Calculations on the (10-1) face of double perovskite NbInSr2O6 [#14] (outermost layer O, subsurface O and O, from the bulk band edges) with r2SCAN meta-GGA yield a valence band maximum below the vacuum level of 6.64 eV.

Calculations on the (010) face of MnSO3·3H2O [#14] (outermost layer O (out of O2H), subsurface H, H, OH (out of O2H) and S, from the bulk band edges) with r2SCAN+U+rVV10 yield a valence band maximum below the vacuum level of 6.14 eV.

With HSE06 hybrid DFT, we obtain for the (112) face of InCrO4 (indium chromium oxide) [#63] (outermost layer O, subsurface O, O, O and Cr, from the bulk band edges) a valence band maximum below the vacuum level of 7.46 eV.

With HSE06 hybrid DFT, we obtain for the (110) surface of MgGa2V3O8 [C2/m] (ending in Ga over 4 O, from the bulk band edges) a valence band maximum below the vacuum level of 5.47 eV.

With HSE06 hybrid DFT, we obtain for the (110) face of CrBiO4F [#12] (outermost layer a half layer of O, subsurface a half layer of O and Cr, from the bulk band edges) a valence band maximum below the vacuum level of 9.10 eV.

With r2SCAN meta-GGA, we obtain for the (001) face of LaSi3N5 [#19] (outermost layer N, subsurface LaSiN, from the bulk band edges) a valence band maximum below the vacuum level of 5.22 eV.

Calculations on the (100) surface of Ta2O5 [C2/m] (ending in O over TaO, from the bulk band edges) with HSE06 hybrid DFT yield a valence band maximum below the vacuum level of 7.95 eV.

With r2SCAN+U, we obtain for the (001) face of Sr4ScMoO8 (strontium scandium molybdenum oxide) [#10] (outermost layer 2 O, subsurface 2 Sr, from the bulk band edges) a valence band maximum below the vacuum level of 2.92 eV.

Calculations on the (11-1) face of Y2CoF8 (yttrium cobalt fluoride) [#12] (outermost layer F, subsurface YF, F and F, from the bulk band edges) with r2SCAN+U yield a valence band maximum below the vacuum level of 6.82 eV.

Calculations on the (110) face of sphalerite zinc telluride (outermost layer ZnTe, subsurface ZnTe, from the bulk band edges) with r2SCAN+rVV10 yield a valence band maximum below the vacuum level of 5.36 eV. Measurements on it find an ionisation energy of 5.76 eV ((110) face).

With r2SCAN meta-GGA, we obtain for the (0001) face of BaNb2V2O11 (barium niobium vanadium oxide) [#166] (outermost layer a half layer of Ba, subsurface O, from the bulk band edges) a valence band maximum below the vacuum level of 5.62 eV.

Calculations on the (010) face of Nd7S6Cl9 [#13] (outermost layer 2 Cl, subsurface 2 Cl and 2 Cl, from the bulk band edges) with r2SCAN+rVV10 (remark: 4f levels left out) yield a valence band maximum below the vacuum level of 6.21 eV.

Calculations on the (100) face of Bi12SnO20 (bismuth tin oxide) [#197] (outermost layer 2 O, subsurface 2 O and 4 Bi, from the bulk band edges) with HSE06 hybrid DFT yield a valence band maximum below the vacuum level of 5.24 eV.

Calculations on the (001) face of Ba4SrSn5O15 (barium strontium tin oxide) [#123] (outermost layer SnO2, subsurface BaO, SnO2, BaO, SnO2 and SrO, from the bulk band edges) with r2SCAN meta-GGA yield a valence band maximum below the vacuum level of 5.89 eV.

With HSE06 hybrid DFT, we obtain for the (01-12) face of CoPtF6 (cobalt platinum fluoride) [#148] (outermost layer F, subsurface 2 F, from the bulk band edges) a valence band maximum below the vacuum level of 9.16 eV.

With r2SCAN+U, we obtain for the (010) surface of La2MnGaO6 [P21/c] (ending in 2 O over La, from the bulk band edges) a valence band maximum below the vacuum level of 4.81 eV.